compound & space group & case & experimental value & theory & remark & result \\
\hline
MoS$_{8}$Ta$_{2}$W & No. 25 & - & - & PBE+D3(BJ) & - & computed band gap 0.00 eV \\
ordered In$_{0.5}$Al$_{0.5}$N & No. 187 & - & - & DFT-r2SCAN & - & volume 12.6 Å³/atom \\
TiMoN & F222 & - & - & DFT-PBEsol & - & volume 11.7 Å³/atom \\
ordered Sn$_{1.5}$Ge$_{1.5}$N$_{4}$ & No. 174 & -2% biaxial strain in the (0001) plane & - & DFT-PBEsol & - & computed band gap 0.88 eV \\
CdF$_{2}$ & - & 2D sheet, +3% biaxial strain in its plane & - & PW91 & - & ionization energy 8.66 eV \\
ordered Si$_{0.5}$Ge$_{0.5}$ & No. 160 & - & Si0.5Ge0.5 (alloy, amorphous): optical gap = 1.43 eV (film, hydrogenated a-Si,Ge:H, about 50 at.% Ge, magnetron sputtered, Tauc plot) & HSEsol & - & computed band gap 0.91 eV \\
anatase (O$_{2}$Ti) & - & +1.5% shear strain between [110] and [001] & - & DFT-PBE & - & energy relative to the unstrained cell 0.252 meV/atom; shear stress 0.550 GPa \\
C$_{3}$GeSi$_{2}$ & No. 186 & on the lattice of SnSi2C3 & - & DFT-PBEsol & - & elastic constant C33 366.7 GPa; elastic constant C44 130.9 GPa; Poisson's ratio (Hill average) 0.079; longitudinal speed of sound in a polycrystal 9.335 km/s; transverse speed of sound in a polycrystal 6.311 km/s; elastic Debye temperature 892.5 K \\
Ba2ZrTiO6 & Fm-3m & - & Ba2ZrTiO6 (alloy, Pm-3m): band gap = 3.3 eV (diffuse reflectance) & AM05 & - & computed band gap 2.36 eV \\
Li$_{2}$N$_{2}$Sn & No. 164 & - & - & GW (G0W0 from PBE) & - & computed band gap 2.65 eV \\
Sr2RuNbO6 & P4/mmm & -1% uniaxial strain along [001] & - & DFT-PBEsol & - & net magnetic moment 0.06 μB/atom \\
Pt$_{2}$Si$_{2}$Th & No. 139 & -3.6% biaxial strain in the (100) plane & - & DFT-r2SCAN & - & lattice constant c 9.549 Å; density 13.01 g/cm³; mean distance to the nearest neighbour 2.515 Å; shortest distance from Th to its first shell of neighbours 3.102 Å; longest distance from Th to its first shell of neighbours 3.298 Å; strain normal to the (100) plane 3.793 % \\
Ag3In2CoO6 & C2/m & on the lattice of Na3In2CoO6 & - & DFT-r2SCAN & - & mean distance to the nearest neighbour 2.077 Å; mean distance from the Ag site to its 6 nearest neighbours 2.452 Å \\
HfPtS$_{4}$ & No. 10 & -1.2% biaxial strain in the (100) plane & - & SevenNet-0+D3(BJ) (machine-learned potential) & - & volume 18.6 Å³/atom \\
BaCaCu$_{2}$O$_{4}$ & No. 38 & at 8 GPa & - & DFT-PBE & - & lattice constant a 3.932 Å; lattice constant b 3.532 Å; lattice constant c 16.16 Å; density 5.452 g/cm³; mean distance to the nearest neighbour 2.039 Å; shortest distance from Ca to its first shell of neighbours 2.399 Å \\
As$_{2}$CdSi & No. 156 & - & - & PET-MAD-S 1.6 (machine-learned potential) & - & lowest optical phonon at the zone centre (negative if imaginary) 51.90 cm⁻¹ \\
Cd$_{4}$S$_{3}$Se$_{2}$Zn & No. 160 & +2.4% biaxial strain in the (0001) plane, other dimensions held & - & DFT-r2SCAN & - & mean electron effective mass 0.12 m_e \\
Co$_{6}$NiPt & No. 187 & - & - & SevenNet-l3i5 (machine-learned potential) & - & volume 11.5 Å³/atom \\
B2 ScPt & Pm-3m & - & - & DFT-r2SCAN & - & bulk modulus 152 GPa \\
MoSe$_{4}$Ta & - & 2D sheet, -1.5% uniaxial strain in its plane, at right angles to a shortest lattice vector & - & PET-MAD-S 1.6 (machine-learned potential) & - & energy relative to the unstrained cell 1.939 meV/atom; uniaxial stress, positive in tension -1.225 N/m \\
CaO$_{6}$SrTi$_{2}$ & No. 121 & +4.5% shear strain between [100] and [001] & - & rigid-ion Morse (force field) & - & lowest optical phonon at the zone centre (negative if imaginary) -32.53 cm⁻¹ \\
SSeW & No. 8 & - & - & PBE+D3(BJ) & doubtful & mean electron effective mass 0.48 m_e \\
HgZn2S3 & P63mc & - & - & PBE+D3 & - & formation energy -0.78 eV/atom \\
Ba2SrTi3O9 & Amm2 & - & - & rigid-ion Morse (force field) & doubtful & volume 12.6 Å³/atom \\
N$_{6}$Ta$_{5}$V & No. 189 & - & - & SevenNet-l3i5 (machine-learned potential) & - & volume 11.3 Å³/atom \\
GdS & No. 225 & +3% biaxial strain in the (11-20) plane & - & DFT-r2SCAN & doubtful & density of states within about 0.4 eV of the Fermi level 0.490 states/eV per atom \\
AuInLi$_{6}$S$_{4}$ & No. 148 & - & - & DFT-PBE & doubtful: it includes the strain energy of another functional's geometry & formation energy -0.86 eV/atom \\
Mo$_{3}$Te$_{3}$Tl & No. 176 & -1.5% biaxial strain in the (10-10) plane & unstrained Mo3Te3Tl (P63/m): volume = 25.20 Å³/atom (diffraction) & SevenNet-l3i5 (machine-learned potential) & - & volume 26.8 Å³/atom \\
CrKO$_{3}$Y & No. 44 & - & - & MACE-MPA-0 (machine-learned potential) & not the ground state & lowest optical phonon at the zone centre (negative if imaginary) -199.8 cm⁻¹ \\
Mo$_{2}$N$_{4}$TaW & No. 156 & - & - & PET-OMat-S (machine-learned potential) & - & volume 10.4 Å³/atom \\
Mg2SnSiO6 & R3 & - & - & rigid-ion Morse (force field) & - & elastic constant C44 51.63 GPa; Poisson's ratio (Hill average) 0.302; longitudinal speed of sound in a polycrystal 7.477 km/s; transverse speed of sound in a polycrystal 3.981 km/s; elastic Debye temperature 608.2 K \\
LaO$_{6}$Sc$_{2}$Y & No. 6 & - & - & DFT-PBEsol & - & mean electron effective mass 1.07 m_e \\